Calculated properties

Ti-Nb-Co compound Ti₄NbCo (space group P4/mmm), shear strain of +4.5% between the [001] and [100] directions by HSE06 → calculated band gap 0.00 eV
SrMgC₂O₆ (space group R3̄), +2% biaxial strain parallel to (0001), zero out-of-plane strain by HSE06 → calculated band gap 7.01 eV
potassium thallium sulfide (KTlS) (space group P3m1) by HSE06 → calculated band gap 2.20 eV
ordered Ga₂S₂Te₀.₅Se₀.₅ (space group Imm2) by mTASK → calculated band gap 3.37 eV
Na3Ag3Sb2 (space group R-3m) by r2SCAN0 → calculated band gap 1.61 eV
Ca2RhCuGa (space group Imm2), at 1 GPa by HSE06 → calculated band gap 0.00 eV
Cr-Ir compound CrIr₅ (space group Cmmm), at the lattice parameters of CrCu₅ by r2SCAN+rVV10 → calculated band gap 0.00 eV
Zr-Os compound ZrOs (space group R3̄m) by PBEsol → calculated band gap 0.00 eV; vs experiment: ZrOs (Pm-3m): band gap 0 eV (a metal, no gap)
Sc2GaAlN4 (space group C2/m), at 4 GPa by HSE06 → calculated band gap 2.26 eV
In₇PAs₆ (space group R3m) by HISS → calculated band gap 0.92 eV
Zn-Mo-Pt compound ZnMoPt₆ (space group P4/mmm), at the lattice parameters of MgMoPt₆ by LDA (VWN)+SOC → calculated band gap 0.00 eV
Ca₂NH (space group P3̄m1) by LDA → calculated band gap 1.61 eV
In₅GaP₄Sb₂ (space group C222), +1% axial strain along [010] at fixed cross-section by MS2 → calculated band gap 0.22 eV
cesium lithium zinc sulfide (CsLiZnS₂) (space group I4̄m2) by r2SCAN+D3(BJ) → calculated band gap 3.29 eV
Rb2VCl3F (space group Immm), +2.4% uniaxial strain along [001] by LDA (remark: not the ground state) → calculated band gap 0.00 eV
Ca4GeS5 (space group I4), at 2 GPa by HSE06 → calculated band gap 2.74 eV
copper silicide (Cu₇Si) (space group Fm3̄m), -0.5% [110] uniaxial strain by r2SCAN+rVV10 → calculated band gap 0.00 eV
silver bismuth sulfide (AgBi₃S₆) (space group P1̄), +0.8% [010] uniaxial strain by HSE06 → calculated band gap 0.00 eV
NaAuCdSiS₂Se₂ (space group P1) by HISS → calculated band gap 2.84 eV
ordered CdSn₀.₅Si₀.₅As₀.₅Sb₁.₅ (space group P1) by HISS → calculated band gap 0.92 eV
Pd-In-Ti compound Pd₂InTi (space group P4/mmm) by TPSS → calculated band gap 0.00 eV
wurtzite AlN (space group P63mc), +0.5% uniaxial strain along [0001] by DD-r2SCANH → calculated band gap 6.67 eV; vs experiment: unstrained AlN (wurtzite, P63mc): band gap 6.02 eV (298 K)
barium tungsten oxide (Ba₂WO₅) (space group Pnma), +3.6% [100] uniaxial strain by HSE06 → calculated band gap 4.35 eV; vs experiment: unstrained Ba2WO5 (Pnma): band gap 3.9 eV (powder, UV-vis diffuse reflectance)
BaZnO2 (space group Cmcm), +3% biaxial strain in the (010) plane, other dimensions held by HSE06 → calculated band gap 3.57 eV
ordered Ga₀.₆Al₀.₄P₀.₄Sb₀.₆ (space group R3m), at the lattice parameters of Ga₃Al₂As₂Sb₃ by DD-RSH-CAM → calculated band gap 0.57 eV
spinel MgIn₂Se₄ by r2SCAN → calculated band gap 1.47 eV
zirconium tin oxide (ZrSnO₄) (space group Cmmm) by LDA → calculated band gap 2.10 eV
TaWSe₃S (space group Pm), (001) biaxial strain, ε = +0.75% by HSE06+D3(BJ) → calculated band gap 0.00 eV
ordered Al₀.₅In₀.₅P₀.₂₅As₀.₂₅Sb₀.₅ (space group Fmm2), -1% [100] uniaxial strain by HSE06 → calculated band gap 0.81 eV
potassium palladium platinum sulfide (K₄PdPtS₄) (space group Cm) by revPBE0 → calculated band gap 2.77 eV
tantalum iridium silicide (TaIrSi) (space group F4̄3m), -1.5% [111] uniaxial strain by HSE06 → calculated band gap 1.43 eV
Sr-Mg-Bi compound SrMg₅Bi₄ (space group P3̄m1) by HSE06 → calculated band gap 0.56 eV